| compound | symmetry | case | functional | remark | result | observed |
|---|---|---|---|---|---|---|
| SnGeSb₄S₈ | R3̄m | - | DFT-LDA | doubtful: it includes the strain energy of another functional's geometry | formation energy from the elements -0.33 eV/atom | - |
| ordered InP₀.₁₂₅As₀.₈₇₅ | R3 | +0.75% uniaxial strain along [1-100] | DFT (PBE) | - | strain energy 0.279 meV per atom; uniaxial stress σ (positive in tension) 0.473 GPa | - |
| AlGa₂TiP₄ | Pm | - | PET-OMat-S (machine-learned potential) | - | formation energy from the elements -0.42 eV/atom | - |
| ordered TiCl₁.₅I₁.₅ | Amm2 | +0.5% uniaxial strain along [100] | PBE+D3(BJ) | doubtful | electronic DOS in a window of about ±0.2 eV centered on the Fermi energy 0.566 states/eV per atom; near-E_F spin polarization 47.99 % | - |
| ordered ZnS₀.₅Se₀.₅ | P3m1 | - | DFT (PBE) | - | lattice parameter a 3.948 angstrom; c-axis lattice parameter 12.94 angstrom; crystallographic density D_x 4.597 g/cc; mean NN distance 2.398 angstrom; shortest Se–neighbor distance in the first coordination shell 2.447 angstrom; largest Se–ligand distance in the first coordination shell 2.487 angstrom | - |
| PdCo₂RuSi₈ | P4/mmm | - | DFT-LDA | - | formation energy from the elements -0.46 eV/atom | - |
| 2H-TaS2 | P63/mmc | - | PBE+D3(BJ) | - | crystallographic density D_x 7.161 g/cc; mean NN distance 2.467 angstrom; lattice parameter a 3.301 angstrom; c-axis lattice parameter 12.04 angstrom; average distance from the S site to its 3 nearest neighbors 2.467 angstrom | density 6.86 g/cm³ (hexagonal), a = 3.315, c = 12.1 Å (2s) |
| HgCd₅S₆ | P3m1 | - | Stillinger-Weber (force field) | - | mean atomic volume 24.9 A^3/atom | - |
| Cd3Zn | Pm-3m | - | PBE+SOC | - | electronic DOS in a window of about ±0.2 eV centered on the Fermi energy 0.341 states/eV per atom | - |
| thallium gallium disulfide (TlGaS₂) | I4/mcm | - | r2SCAN meta-GGA | doubtful | reciprocal of the direction-averaged inverse hole effective mass 0.762 m₀ | - |
| 21R-silicon carbide | R3m | +0.8% biaxial strain in the (10-10) plane | DFT (PBEsol) | - | mean atomic volume 10.5 A^3/atom | unstrained SiC (P3m1): volume 10.34 Å³/atom (diffraction) |
| RuBiO₃ | R3c | - | PW91 | - | electronic DOS in a window of about ±0.2 eV centered on the Fermi energy 0.623 states/eV per atom | - |